Calculated properties

| Formula | Space group | Case | Method | Remark | Highest-frequency Γ mode without LO–TO splitting [cm⁻¹] | expt. |
|---|---|---|---|---|---|---|
| orthorhombic perovskite YInO3 | - | ε_biax = -0.8% in the (010) plane | DFT (r2SCAN) | without LO-TO splitting | 645 | unstrained YInO3 (P63cm): highest zone-centre phonon 611 cm⁻¹ (powder, 295 K, Raman) |
| Cu3AsSe4 | P-43m | - | DFT (LDA) | without LO-TO splitting | 228 | - |